{"compound": "monoclinic MoSc₃N₄", "space_group": "P2/c, no. 13", "method": "HSE06", "calculated least direct gap [eV]": 1.46}
{"compound": "MgNiSiO4", "space_group": "Imma", "method": "r²SCAN+U", "calculated least direct gap [eV]": 3.91}
{"compound": "monoclinic FeCaF₅", "space_group": "P2₁/c, no. 14", "method": "r²SCAN+U", "calculated least direct gap [eV]": 3.77}
{"compound": "monoclinic SbBF₈", "space_group": "P2₁/c, no. 14", "method": "r2SCAN", "calculated least direct gap [eV]": 5.42}
{"compound": "orthorhombic In₂PbS₄", "space_group": "Pnma, no. 62", "method": "HSE06", "calculated least direct gap [eV]": 2.43, "calculated band gap with spin-orbit coupling [eV]": 2.00}
{"compound": "monoclinic BiLiBr₄", "space_group": "C2/m, no. 12", "method": "HSE06", "calculated least direct gap [eV]": 3.17}
{"compound": "monoclinic Ta₃CuO₈", "space_group": "C2/m, no. 12", "method": "HSE06", "calculated least direct gap [eV]": 2.55, "calculated band gap with spin-orbit coupling [eV]": 2.49}
{"compound": "hexagonal MgBa₃Sb₂O₉", "space_group": "P6₃/mmc, no. 194", "method": "HSE06", "calculated least direct gap [eV]": 4.79, "calculated band gap with spin-orbit coupling [eV]": 4.79}
{"compound": "rhombohedral HgMgTe₂", "space_group": "R3m, no. 160", "method": "HSE06", "calculated least direct gap [eV]": 1.03, "calculated band gap with spin-orbit coupling [eV]": 0.73}
{"compound": "rhombohedral Ti₃La₄O₁₂", "space_group": "R3̄, no. 148", "method": "HSE06", "calculated least direct gap [eV]": 4.57, "calculated band gap with spin-orbit coupling [eV]": 4.55, "observed": "band gap = 3.95 eV (powder, diffuse reflectance onset)"}
{"compound": "MgMoN2", "space_group": "P63/mmc", "method": "HSE06", "calculated least direct gap [eV]": 2.44, "density [g/cm³]": 6.48, "energy above competing phases [meV/atom]": -234}
{"compound": "Sr4BiOsV6O22", "space_group": "P1", "method": "HSE06", "calculated least direct gap [eV]": 1.36}
{"compound": "Ca3Nb2O8", "space_group": "C2/m", "method": "HSE06", "calculated least direct gap [eV]": 5.96}
{"compound": "AlAsO4", "space_group": "I-4", "method": "HSE06", "calculated least direct gap [eV]": 6.69}
{"compound": "Zn3Al2S6", "space_group": "R3", "method": "HSE06", "calculated least direct gap [eV]": 3.77}
{"compound": "hexagonal TiBaO₃", "method": "HSE06", "calculated least direct gap [eV]": 3.36, "calculated band gap with spin-orbit coupling [eV]": 3.36, "density [g/cm³]": 5.92, "energy above competing phases [meV/atom]": 5, "observed": "density = 5.806 g/cm³ (hexagonal); TiBaO3 (P4mm): smallest direct gap = 3.05 eV (298 K, optical absorption); TiBaO3 (tetragonal perovskite): band gap = 3.2 eV (approximate value)"}